CsCdBrCl2 (P4/mmm) | DFT-r2SCAN | harmonic average of the effective mass of holes over crystal directions 0.565 m_0
TiBr2 (C2/m), sheet, 4 layers | rVV10 | CBM depth below vacuum 4.31 eV
cubic Mo-Cr compound MoCr(110) slab (Fd3̄m), thickness t = 8.5 Å | DFT-HSE06 (remark: doubtful) | work function Φ 4.74 eV
triclinic Cu₃SbTe₂S₂ (P1) | PET-OMat-S (machine-learned potential) | average volume per atom 23.8 Å³ per atom
cubic Hf-Nb-Mn-Co compound HfNbMnCo(110) slab (F4̄3m), thickness t = 4.3 Å | PBEsol+SOC | D(E) averaged from about 0.2 eV below to about 0.2 eV above E_F 1.117 states/eV per atom | largest local spin magnetic moment μ_spin 2.101 μ_B | maximum absolute site-resolved orbital moment m_orb 0.035 μ_B
Ni-Sn compound Ni₂Sn₃, slab cut parallel to the (0001) plane, film thickness ~12 Å | DFT-PBEsol (remark: doubtful) | D(E) averaged from about 0.2 eV below to about 0.2 eV above E_F 0.492 states/eV per atom
cubic Hf-Ni-Pd-Sn compound HfNiPdSn (F4̄3m) | DFT-r2SCAN | average volume per atom 16.5 Å³ per atom
rhombohedral InGa₄NAs₄ (R3m) | PET-MAD-S 1.6 (machine-learned potential) | average volume per atom 21.2 Å³ per atom
rhombohedral calcium lanthanum iron oxide Ca₂LaFeO₆ (R3̄), Hᵢ⁰ center, supercell size: 40 atoms | DFT-PBEsol (remark: not the ground state) | total magnetic moment per cell 11 μ_B | largest local spin magnetic moment μ_spin 2.182 μ_B
Cu2HfS2Se (C2/m) | DFT-PBEsol (remark: without LO-TO splitting) | highest phonon wavenumber at q = 0 (without LO–TO splitting) 351 cm-1
tetragonal Nb-Ru-Cu compound NbRuCu(110) slab (I4mm), thickness t = 6.8 Å | DFT-r2SCAN | γ_surf 2.15 J m⁻²
BaSrSi3 (Amm2) | LAK (remark: doubtful: it includes the strain energy of another functional's geometry) | formation energy from the elements -0.33 eV per atom
Mg2AgInS4 (Cm) | DFT-PBEsol | Debye temperature (elastic) 247.2 K
monoclinic Ta-Nb-W-Ru compound Ta₅NbW₃Ru₃ (Pm), Va_W⁰ center (site 3 of 3), supercell size: 24 atoms | vdW-DF3-opt1 (remark: doubtful: the average over energy may be far from the value at the Fermi level itself, and can even change the other way) | D(E) averaged from about 0.4 eV below to about 0.4 eV above E_F 0.533 states/eV per atom
monoclinic AsP (C2/m), two-dimensional (2D) nanosheet, 3L | vdW-DF | calculated E_gap 0.58 eV; vs measured: bulk AsP (alloy, Cmce): band gap 0.23 eV (FTIR absorption)
trigonal indium gallium antimonide InGa₃Sb₄ (P3m1) | DFT-r2SCAN | lattice parameter a 4.404 angstrom | lattice parameter c 14.55 angstrom
hexagonal calcium palladium germanide CaPd₃Ge₂ (P6₃/mmc), Va_Pd⁰ center (12-fold site), 36-atom cell, chemical potentials of the pure elements | PET-OMAD-S (machine-learned potential) | formation energy E_f 1.27 eV
D03 Fe₃Ga (Fm3̄m), Mg_Fe center (next to 8 Fe), 1 out of 24 | DFT-r2SCAN | substitutional energy 1.34 eV
CoNi4Si10 (C2/m), Ge substituting for Si (site 1 of 5), 1 in 30 | DFT-r2SCAN | lattice parameter a 6.571 angstrom | lattice parameter b 3.796 angstrom | lattice parameter c 15.66 angstrom | mean dopant-site bond length (CN = 4) 2.365 angstrom | volume change per atom 0.623 %
monoclinic Pd-Cu-In compound Pd₄CuIn (C2/m), Cu_Pd⁰ center (next to 2 Cu, 3 In and 7 Pd), 36-atom cell, chemical potentials of the pure elements | DFT-r2SCAN | formation energy E_f 0.27 eV
monoclinic potassium platinum telluride K₂PtTe₂ (C2/m), Va_Pt⁰ center, supercell size: 35 atoms | r2SCAN-L | calculated widest gap in the density of states around E_F 0.769 eV | calculated energy of the lowest unoccupied state relative to the highest occupied state 0.172 eV
Pd5Ni (C2/m) | AM05 | D(E) averaged from about 0.4 eV below to about 0.4 eV above E_F 1.610 states/eV per atom | electron spin polarization in an energy window around E_F -36.65 % | largest local spin magnetic moment μ_spin 0.962 μ_B
tetragonal Fe-Co compound Fe₆Co (I4/mmm) | EAM (force field) (remark: without LO-TO splitting) | highest phonon wavenumber at q = 0 (without LO–TO splitting) 279 cm-1
TiTaAl2 (P4/mmm), Ga substituting for Al, 1 in 16 | DFT-HSE06 | D(E) averaged from about 0.4 eV below to about 0.4 eV above E_F 0.440 states/eV per atom
tetragonal Sr-Zn-In compound Sr₂Zn₇In (P4̄m2), Va_Zn⁰ center (site 1 of 5), 30-atom cell, chemical potentials of the pure elements | PET-OMat-S (machine-learned potential) | formation energy E_f 0.88 eV
Cs4TlCl5 (I4), (110) surface, 22.7 Å film | DFT-HSE06 | average nearest-neighbor distance ⟨d_NN⟩ 3.307 angstrom | slab thickness between the outermost nuclei 21.42 angstrom | shortest interatomic distance 3.006 angstrom
orthorhombic Cu-Ag-Al compound Cu₂Ag₃Al₄ (Fmm2) | EAM (force field) | B_0 120 GPa
orthorhombic La-Au-Ag compound La₃AuAg₃(100) slab (Imm2), thickness t = 7.4 Å | vdW-DF-cx (remark: doubtful: it includes the strain energy of another functional's geometry) | γ_surf 1.21 J m⁻²
orthorhombic Sb₃AsS₆ (Pmc2₁), two-dimensional (2D) nanosheet, 1L nanosheet | DFT (LDA) | calculated E_gap 0.93 eV
trigonal CaMg₂AsSb (P3m1), Va_Sb⁰ center, 45-atom cell, chemical potentials of the pure elements | DFT-r2SCAN (remark: doubtful) | formation energy E_f 3.56 eV
η-carbide-type Ti₃Cu₃O, Se_O center, 1 out of 4 | optPBE-vdW (remark: doubtful: it includes the strain energy of another functional's geometry) | substitutional energy 5.33 eV
monoclinic GaAl₂PSb₂(010) slab (Cm), thickness t = 8.4 Å | DFT (LDA) | calculated E_gap 0.92 eV